First-principles data

PBEsol run on rutile germanium(IV) oxide [P42/mnm, tetragonal] (remark: without LO-TO splitting) finished: top zone-centre optical mode = 817 cm⁻¹; vs measured: highest zone-centre phonon 873 cm⁻¹ (rutile-type, 300 K, micro-Raman spectroscopy)